Q: What does DFT-LDA give for hcp Gd?
A: The volume is 29 Å³/atom.
Experimentally, it has a volume of 33.05 Å³/atom (106 K, diffraction).

Task: estimate the AM05 result for BaSO4 in Pnma.
Answer: volume 15 Å³/atom
Experiment gives BaSO4 (Pnma) a volume of 14.46 Å³/atom (diffraction).

Q: What does HSE06 hybrid DFT give for EuLi₂GeS₄ in I-42m?
A: The volume is 21 Å³/atom.

Task: estimate the optB86b-vdW result for AuRbI₃ in C2/m.
Answer: volume 40 Å³/atom
As measured, AuRbI3 (C2/m) has a volume of 40.85 Å³/atom (295 K, diffraction).

Q: What does r²SCAN+rVV10 give for wurtzite CuH?
A: The volume is 8 Å³/atom.
Experimentally, CuH (P63mc) has a volume of 8.36 Å³/atom (diffraction).

Q: What does optB88-vdW give for 211 MAX phase AlV₂C?
A: The volume is 12 Å³/atom.

Q: What does BEEF-vdW give for rock-salt LaSb in Fm-3m?
A: The volume is 36 Å³/atom.
In the lab, it shows a volume of 34.35 Å³/atom (diffraction).

Q: What does PBE+D3 give for Ni₂SiO₄ spinel (remark: D3 may have made this false)?
A: The volume is 9 Å³/atom.
In the lab, it shows a volume of 9.30 Å³/atom (293 K, diffraction).

Task: estimate the DFT (PBE) result for TiCu₂Rb₂S₄ in P4₂/mcm.
Answer: volume 24 Å³/atom
Experimentally, it has a volume of 22.95 Å³/atom (153 K, diffraction).

Q: What does DFT (PBE) give for ZnSc2S4 in Fd-3m?
A: The volume is 21 Å³/atom.

Task: estimate the vdW-DF2 result for Cr23C6 in Fm-3m.
Answer: volume 11 Å³/atom
As measured, Cr23C6 (Fm-3m) has a volume of 10.41 Å³/atom (diffraction).

Q: What does PBE0 give for Rb₂CO₃ in P2₁/c?
A: The volume is 19 Å³/atom.
As measured, it has a volume of 17.98 Å³/atom (diffraction).

Q: What does OFR2 give for antifluorite Na₂Se in Fm-3m?
A: The volume is 25 Å³/atom.
As measured, it has a volume of 26.31 Å³/atom (diffraction).

Q: What does r²SCAN+rVV10 give for full-Heusler TiRu₂Si?
A: The volume is 13 Å³/atom.

Task: estimate the B3LYP result for chalcopyrite ZnSiAs2 in I-42d.
Answer: volume 23 Å³/atom

Task: estimate the revPBE result for cubic ZrCaO₃.
Answer: volume 14 Å³/atom
When ZrCaO3 (Pm-3m) is measured, the volume is 12.99 Å³/atom (diffraction).